{"formula": "Cs2HgSe2", "sg": "C2/m", "case": "(001)-plane biaxial strain: +1.2%", "xc": "r2SCAN meta-GGA", "volume [Å³ per atom]": 44.9, "experiment": "unstrained Cs2HgSe2 (Pbam): volume 39.83 Å³/atom (100 K, diffraction)"}